First-principles data

Formula; Symmetry; System; Theory; Remark; Result; measured
intermetallic BaCuZnAl; R3m; -; HSE06 hybrid DFT; -; electronic density of states near the Fermi level (within about 0.4 eV) 0.436 states/eV per atom; -
WSeTe; -; 2D form; HSE06 hybrid DFT; -; workfunction 4.68 eV; -
PtIn2; I4/mcm; (101) surface, 6.4 Å film; AM05; -; workfunction 4.10 eV; -
cesium silver carbide CsAgC2; P42/mmc; neutral interstitial H, 32 atoms/cell; DFT-LDA; -; "net spin magnetic moment per cell 1 μ_B; largest on-site spin moment 0.439 μ_B"; -
Zr2BN; Cmcm; (001) surface, 4.8 Å film; r2SCAN meta-GGA; -; surface formation energy 2.57 J/m^2; -
intermetallic Ti2Pd2In(100) surface; P4/mbm; 3.7-Å-thick slab; DFT (PBEsol); -; workfunction 4.12 eV; -
intermetallic Mg3PtPd; -; slab model of the (001) surface, approximately 9 Å in thickness, {110}-oriented in the parent tetragonal frame, silver in place of the outermost magnesium; DFT (PBEsol); -; electronic density of states near the Fermi level (within about 0.2 eV) 0.330 states/eV per atom; -
magnesium cobalt germanide MgCoGe; P4/nmm; (100) face, 5.8-Å-thick slab; PBEsol+DMFT; -; "maximum PM-phase persistent d-shell moment 0.326 μ_B; maximum short-time (τ = 0) d-shell moment 1.410 μ_B; effective mass enhancement 1.434"; -
BaSr5O6; C2/m; -; SevenNet-l3i5 (machine-learned potential); -; formation energy from the elements -2.67 eV per atom; -
vanadium cobalt antimonide V4Co5Sb5; I-4; Hf replacing vanadium, site fraction 1/8; MGGAC; -; "calculated maximum bandgap in the neighbourhood of the Fermi energy 0.923 eV; calculated energy gap between occupied and unoccupied states 0.000 eV"; -
wurtzite MgSe; P63mc; S substituting for Se, 1 in 18; MACE-MPA-0 (machine-learned potential); -; ΔE_sub -0.25 eV; -
ordered Mg0.5Cd0.5S(010) surface; Pmmn; 10.6-Å-thick slab; HSE06 hybrid DFT; -; calculated band gap 2.44 eV; -
barium aluminum oxide BaAl4O7; Pmn21; Ga replacing Al (site 2 of 2), doped with 6.25% gallium; r2SCAN meta-GGA; -; "a-axis length 12.85 Å; b lattice parameter 5.151 Å; lattice parameter c 4.910 Å; average distance from the dopant site to its 4 nearest neighbors 1.847 Å; volume change per atom 0.465 %"; -
Pt5Ni4; C2/m; (001) surface, 7.6 Å film; r²SCAN+rVV10; -; surface formation energy 2.50 J/m^2; -
AgAlO2; Pna21; Na substituting for Ag, 1 in 8; vdW-DF; -; "calculated maximum bandgap in the neighbourhood of the Fermi energy 1.175 eV; calculated energy gap between occupied and unoccupied states 1.175 eV"; undoped AgAlO2 (Pna21): band gap = 2.83 eV
Mo2S3Te; Pmc21; neutral Mo-on-Te antisite, 24-atom cell, from the pure elements; optB86b-vdW; doubtful: it includes the strain energy of another functional's geometry; E_f 4.05 eV; -
CaYSn2; P4/mmm; As substituting for Sn, 1 in 16; r²SCAN+D3(BJ)-ATM+SOC; doubtful: it includes the strain energy of another functional's geometry; ΔE_sub -0.52 eV; -
tin zinc sulfide SnZnS2; P63mc; 2D form, 4 monolayers; rVV10; -; calculated band gap 0.00 eV; -
Zr2NbAu; P4/mmm; neutral Au-on-Nb antisite, 32-atom cell; r²SCAN+D3(BJ)-ATM; -; electronic density of states near the Fermi level (within about 0.4 eV) 0.978 states/eV per atom; -
intermetallic TiMoCu; P4/nmm; Ta replacing Ti, site fraction 1/8; HSE12; -; electronic density of states near the Fermi level (within about 0.4 eV) 0.342 states/eV per atom; -
PtPdNi2; -; (11-20) film, about 8 Å thick; BEEF-vdW; -; "electronic density of states near the Fermi level (within about 0.2 eV) 1.521 states/eV per atom; DOS spin polarization near EF -68.80 %; largest on-site spin moment 0.890 μ_B"; -
Ba2CoB2O6(010) surface; C2/m; 7.9-Å-thick slab; r²SCAN+rVV10; not the ground state; magnetization M 0.27 Bohr magnetons per atom; -
strontium calcium gold silicide SrCaAuSi3; Fmmm; -; AM05; -; electronic density of states near the Fermi level (within about 0.4 eV) 0.230 states/eV per atom; -
HgSbTeI; Cm; -; TASK; -; conduction-band effective mass 0.29 m_e; -